Simulation summary

Crystal & Symmetry & Case & measured & Method & Computed band gap [eV] \\
\hline
RbKBa2P2 & P-4m2 & 1 + 1 superlattice & - & MS2 & 1.3 \\
InCu3 & Pmmn, no. 59 & - & - & HSE & 0.0 \\
AlInNSb & P-4m2, no. 115 & - & - & HSE & 0.0 \\
wurtzite InP & P63mc & - & InP (P63mc): band gap = 1.42 eV (nanostructure, 300 K, photoluminescence) & B3LYP & 1.7 \\